Computed values

1. NbRu₃Al₂ in Cmmm, +2.4% [001] uniaxial strain: PBEsol mean atomic volume 14.1 Å³/atom
2. Ge₂ZrTiO₆ in Pmm2: LDA calculated E_g 1.47 eV
3. Sn2SSe3, sheet: HSE06 (remark: doubtful: the cells may differ in a second way, such as a distortion that only some of them made, so their differences needn't come from the stated change) electron affinity χ 5.19 eV
4. spinel cadmium indium selenide, +1.6% [111] uniaxial strain: PBE mean atomic volume 27.9 Å³/atom
5. Hf4NbN5 in I4/mmm, +2.4% biaxial strain in the (100) plane: PBE mean atomic volume 11.9 Å³/atom
6. Ni₂Cu₃ in C2/m: MACE-MPA-0 (machine-learned potential) incompressibility 150 GPa
7. Cu2ScGaO4 in P-3m1: PBE mean atomic volume 12.3 Å³/atom
8. Rb2SnBr3I3 in Fmm2, on the lattice of Cs2SnBr3I3: HSEsol calculated E_g 1.32 eV
9. manganese sulfide in Cmc2₁: PBEsol (remark: doubtful) electron band mass 1.28 m_e
10. 4H-silicon carbide in P6₃mc: r2SCAN+D3(BJ) mean atomic volume 10.2 Å³/atom; vs observed: SiC (27-layer polytype, R3m): volume 10.34 Å³/atom (diffraction)
11. titanium dioxide in P6₂22, -1% (101̄0) biaxial strain: optB88-vdW strain-induced change in total energy 1.062 meV atom⁻¹, mean in-plane normal stress in the tension-positive convention -0.793 GPa
12. ordered Si₀.₅Ge₀.₂₅Sn₀.₂₅ in Pmm2, +2% [001] uniaxial strain: GFN1-xTB (tight binding) mean atomic volume 24.8 Å³/atom